Q: What does HSEsol give for NaCl-type BaSe?
A: The atomic volume is 35 Å^3/atom.
Experimentally, BaSe (Fm-3m) has a volume of 35.94 Å³/atom (diffraction).